PBEsol predicts that cubic indium monobromide in Pm-3m has a calculated min. direct gap of 0.629 eV. In the lab, InBr (Cmcm) shows a smallest direct gap of 2.33 eV (2 K, polarised reflection).

r2SCAN predicts that ReSnS2Te2 in Imm2 (+0.5% biaxial strain in the (100) plane) has a longest Te bond length in the first coordination shell of 3.092 Å and a strain along the (100) plane normal of -0.168 %.

rVV10 predicts that tetragonal ZnGeSe2 in P4mm (on the lattice of SnGeSe2) has a density of electronic states g(E) within roughly 0.2 eV on either side of the Fermi level of 0.240 states/eV per atom and a ⟨vF⟩ of 5.515 10⁵ m/s.

PW91 predicts that an atomically thin sheet of aluminium trichloride (+3% biaxial strain in its plane) has an electron affinity χ of 2.9 eV.

PBEsol predicts that a sheet of Li4OI2 has an electron affinity χ of 1.6 eV.

PBE+D3 gives rock-salt magnesium monosulfide a static εr of 15. Experiment gives MgS (Fm-3m) a static permittivity of 11 (rock salt).

PBEsol gives 2H-metallic silver a density of electronic states g(E) within roughly 0.2 eV on either side of the Fermi level of 0.280 states/eV per atom and a ⟨vF⟩ of 13.39 10⁵ m/s.

PBE gives orthorhombic platinum nickel aluminum arsenide (PtNiAlAs) in Pmn2_1 (+0.75% biaxial strain in the (001) plane) a volume per atom of 15 Å3/atom.

PBE predicts that Ruddlesden-Popper Ba2PbO4 in I4/mmm has a volume per atom of 18 Å3/atom. Experiment gives it a volume of 17.44 Å³/atom (diffraction).

PBEsol gives zinc-blende GaP in F-43m (+2% biaxial strain in the (110) plane) a lowest zone-centre optic mode frequency (negative when imaginary) of 336.7 1/cm.

PBE predicts that CuIn2Sn2 in C2/c (+1% biaxial strain in the (100) plane) has a calculated band gap Eg of 0.0 eV.

HSE06 predicts that Mn3S2Te in P3m1 (on the lattice of Cd3S2Te) has a highest spin moment of any atom of 4.570 Bohr magnetons.

LDA+U gives anatase titanium(IV) oxide (+0.8% biaxial strain in the (100) plane) an electron band mass of 0.63 m_e. Measurements on unstrained TiO2 (anatase, I41/amd) find an electron mass of 1 m_e (smallest effective mass, slightly oxygen-deficient).

PET-OMat-S (machine-learned potential) predicts that cubic germanium(II) telluride in F-43m (remark: doubtful: it includes the strain energy of another functional's geometry) has an energy difference ΔE vs. the rock salt (B1) structure of 244.2 meV atom⁻¹.

PBE gives a sheet of ZrSnS2Se2 (+0.5% biaxial strain in its plane) an average nearest-neighbor distance ⟨dNN⟩ of 2.636 Å, a separation of the outermost nuclei along the surface normal of 3.216 Å, a min. Zr–1NN distance of 2.576 Å and a longest Zr bond length in the first coordination shell of 2.781 Å.

LDA predicts that B2 ruthenium monoaluminide (remark: without LO-TO splitting) has an ω_max(Γ) of 326 1/cm.